hexagonal InGaO3 (P63/mmc), +1% biaxial strain in the (0001) plane / PET-OMAD-S (machine-learned potential) / E(ε) − E(0): 2.124 meV/atom / direction-averaged in-plane stress σ_ip (positive for tension): 2.876 GPa
K2LuAgI6 (potassium lutetium silver iodide) (Fm-3m) / PBE+D3 / hole effective mass (harmonic mean over directions): 0.470 m_e
HgZnI4 (mercury zinc iodide), two-dimensional crystal / PBE (remark: doubtful: it relaxed to a cell whose proportions differ from the given one's by over 8%) / ionization energy: 6.32 eV
CdMgSe2 (cadmium magnesium selenide) (Cm), constrained to the CdMnSe2 lattice / HSE06 / computed bandgap energy: 2.50 eV
LaBiAl2O6 (lanthanum bismuth aluminum oxide) (P4/mmm) / PBE / volume per atom: 11.0 Å3/atom
ScTaCdAs (Pmmn) / PET-OMAD-S (machine-learned potential) / lowest ω_opt(Γ) (< 0 if imaginary): -62.71 cm^-1
MgHgS2 (P4/mmm) / PET-OMat-S (machine-learned potential) / bulk modulus: 69 GPa
GaInNAs (P3m1), ε_[1-100] = +3.6%, uniaxial / PBE / computed bandgap energy: 0.00 eV
HfWO5 (hafnium tungsten oxide) (Pmn21), under an applied pressure of 16 GPa / r2SCAN / lattice parameter a: 3.745 angstrom / b-axis lattice constant: 3.814 angstrom / c-axis lattice parameter: 12.90 angstrom / mass density: 7.975 g/cm3 / average nearest-neighbor distance: 1.863 angstrom / minimum first-shell distance around W: 1.755 angstrom
LiIn3 intermetallic (P63/mmc) / PET-OMat-S (machine-learned potential) / volume per atom: 24.2 Å3/atom
HfTaO4 (R-3m) / PET-MAD-S 1.6 (machine-learned potential) / volume per atom: 10.5 Å3/atom
SnPbSbCl (Amm2) / LDA / lowest ω_opt(Γ) (< 0 if imaginary): 21.66 cm^-1
LaYTa2O8 (lanthanum yttrium tantalum oxide) (P2) / PBEsol / hole effective mass (harmonic mean over directions): 2.086 m_e
CdI2-type HfS2 / r2SCAN / hole effective mass (harmonic mean over directions): 0.660 m_e
MoNb3S7Se (P3m1), (0001) plane strained biaxially by +1.5% / LDA / E(ε) − E(0): 6.304 meV/atom / direction-averaged in-plane stress σ_ip (positive for tension): 3.542 GPa
CsLuS2O8 (C2/m), +1.5% biaxial strain in the (100) plane, other dimensions held / r2SCAN / electron band mass: 0.54 m_e
Zn2InGaO5 (P63/mmc), +4.5% biaxial strain in the (0001) plane / SevenNet-l3i5 (machine-learned potential) / volume per atom: 12.8 Å3/atom
Cu (Fm-3m), at 5 GPa / rSCAN / volume per atom: 11.2 Å3/atom; vs lab value: Cu (Fm-3m) at ambient pressure: volume = 11.60 Å³/atom (diffraction)
MnTe (Fm-3m) / r2SCAN / total magnetic moment per atom: 2.49 Bohr magnetons per atom
HfZrN2 (hafnium zirconium nitride) (P-6m2) / PBEsol / volume per atom: 11.6 Å3/atom
MoTe4Br (P-1), at 4 GPa / PBE+D3(BJ) / hole effective mass (harmonic mean over directions): 0.415 m_e
L12 Pt3In (Pm-3m) / MACE-MPA-0 (machine-learned potential) / volume per atom: 16.7 Å3/atom; vs lab value: volume = 15.86 Å³/atom (diffraction)
SnGe3S4 (Pm), +0.5% uniaxial strain along [100] / PBEsol / E(ε) − E(0): 0.062 meV/atom / uniaxial stress (+ tensile, − compressive): 0.218 GPa
V2Ni intermetallic (Fm-3m), under an applied pressure of 3 GPa / LDA / computed bandgap energy: 0.00 eV